DFT results

chalcopyrite AgAlS₂, under +1.5% shear between [110] and [001]
functional: DFT-HSE06
computed energy gap: 3.17 eV
expt.: unstrained AgAlS2 (chalcopyrite, I-42d): band gap 3.13 eV

cubic Hg₃MnSe₄ in P4̄3m, spin-restricted
functional: DFT-HSE06
computed energy gap: 0.00 eV

tetragonal CoLiPbZr in P4₂/mmc
functional: DFT-HSE06
computed energy gap: 0.00 eV

tetragonal AuLaPdSn₂ in P4/nmm
functional: DFT-HSE06
computed energy gap: 0.00 eV

monoclinic Ba₂BiO₆Ta, (010) in-plane biaxial strain of +3%, no out-of-plane cell relaxation
functional: CAM-B3LYP
computed energy gap: 6.49 eV
expt.: Ba2BiO6Ta (R-3): band gap 3.2 eV (film, 40 nm, optical absorption)

monoclinic AgCrTe₂ in Cm
functional: DFT-HSE06
remark: not the ground state; doubtful: so small a gap may close between the k-points
computed energy gap: 0.08 eV

La4Pt2Pd2As3P in C2, +1% biaxial strain in the (001) plane
functional: DFT-HSE06
computed energy gap: 0.00 eV

tetragonal NiV₈ in I4/mmm
functional: DFT-r2SCAN
computed energy gap: 0.00 eV